Calculated properties

Within DFT-PBE, TiFeO3 (R3m) is found to have a total magnetic moment per atom of 0.0 μB per atom.
Within DFT-PBE, orthorhombic O4TaV (Cmmm) is found to have a total magnetic moment per atom of 0.3 μB per atom.
Within DFT-PBEsol, tetragonal La2Mn2O3Se2 (I4/mmm) (-2% uniaxial deformation along [100]) is found to have a total magnetic moment per atom of 0.0 μB per atom.
Measurements on BiMnO3 (monoclinic distorted perovskite, C2/c) find a saturation moment per atom of 0.72 μB (ceramic, 5 K, magnetometry). tetragonal bismuth manganite (P4mm) was studied in DFT (LDA), where its total magnetic moment per atom equals 0.8 μB per atom.
ilmenite-type manganese metastannate ((0001) plane strained biaxially by -0.75%) was studied in DFT (LDA), where its total magnetic moment per atom equals 0.0 μB per atom.
Within PBE+U, orthorhombic BaCo4InO7 (Cmc2_1) is found to have a total magnetic moment per atom of 0.1 μB per atom.
MoFe2Al (I4/mmm) was studied in DFT (LDA), where its total magnetic moment per atom equals 0.0 μB per atom.
RuCoNi2 (P-6m2) was studied in TPSS, where its total magnetic moment per atom equals 0.7 μB per atom.
Within DFT-PBEsol, cubic BaO6Ru2Sr (Fm-3m) ((111) plane strained biaxially by -0.5%) is found to have a total magnetic moment per atom of 0.3 μB per atom.
monoclinic FeMnPt (Cm) was studied in DFT-PBEsol, where its total magnetic moment per atom equals 0.0 μB per atom.
tetragonal Co2FeNi (P4/mmm) (+2% uniaxial deformation along [100]) was studied in RPBE, where its total magnetic moment per atom equals 1.6 μB per atom.
monoclinic CoRuSi2 (P2_1) (applied [010]–[100] shear of +2.4%) was studied in DFT-PBE, where its total magnetic moment per atom equals 0.2 μB per atom.
orthorhombic Fe4PdRu (Cmme) (+2.4% biaxial strain in (001), no Poisson relaxation) was studied in DFT-PBE, where its total magnetic moment per atom equals 2.0 μB per atom.
Within DFT-PBE, cubic CCr4Fe2 (Fd-3m) is found to have a total magnetic moment per atom of 0.3 μB per atom.
Within DFT-r2SCAN, MnCr2O5 (Cmcm) is found to have a total magnetic moment per atom of 1.1 μB per atom.
Within LAK, tetragonal Mg7V (I4/mmm) ((110) plane strained biaxially by -1.2%) is found to have a total magnetic moment per atom of 0.0 μB per atom.
Within DFT-PBEsol, tetragonal Fe6GaSn (P4/mmm) (at 5 GPa) is found to have a total magnetic moment per atom of 1.7 μB per atom.
Within DFT-PBE, hexagonal dimanganese arsenide (P-62m) is found to have a total magnetic moment per atom of 1.7 μB per atom.
hexagonal CoCuPt (P6_3/mmc) (keeping the CoCuIn lattice) was studied in DFT-PBE, where its total magnetic moment per atom equals 0.7 μB per atom.
Within DFT-PBEsol, Ti3Se4 (C2/m) (+1.5% shear strain between [001] and [010]) is found to have a total magnetic moment per atom of 0.0 μB per atom.
Within DFT-PBE, tetragonal Al4Fe8Y (I4/mmm) is found to have a total magnetic moment per atom of 1.2 μB per atom.
Within DFT (LDA), Fe2RuPd (P4/mmm) (on the lattice of Fe2CoPd) is found to have a total magnetic moment per atom of 1.2 μB per atom.
IrCoSi (Pm) was studied in r²SCAN+rVV10, where its total magnetic moment per atom equals 0.4 μB per atom.
orthorhombic Fe3Ni4Pd4Pt (Pmm2) was studied in DFT-PBE, where its total magnetic moment per atom equals 1.1 μB per atom.
HfZr2VN4 (Pmm2) was studied in DFT (LDA), where its total magnetic moment per atom equals 0.1 μB per atom.
Within PBE+U, brownmillerite tetracalcium aluminoferrite is found to have a total magnetic moment per atom of 0.0 μB per atom.
Within DFT-PBEsol, orthorhombic CdMnS3Zn (Imm2) ((001) plane strained biaxially by -0.75%) is found to have a total magnetic moment per atom of 0.0 μB per atom.
Within vdW-DF-C09, rhombohedral Cr2KO3Rb (R-3m) is found to have a total magnetic moment per atom of 1.0 μB per atom.
Within DFT-PBEsol, a sheet of VMoO5 (-1% uniaxial strain in its plane, at right angles to a shortest lattice vector) (remark: doubtful) is found to have a total magnetic moment per atom of 0.1 μB per atom.
rhombohedral Fe2O6RuSc (R3) was studied in DFT-r2SCAN, where its total magnetic moment per atom equals 0.1 μB per atom.
Within MS2, hexagonal HfMn6Sn6 (P6/mmm) (AFM, alternating (10-11) planes) is found to have a total magnetic moment per atom of 0.0 μB per atom.
Within DFT-PBEsol, tetragonal Cu3Mn2 (I4/mmm) (+1% uniaxial deformation along [100]) is found to have a total magnetic moment per atom of 1.5 μB per atom.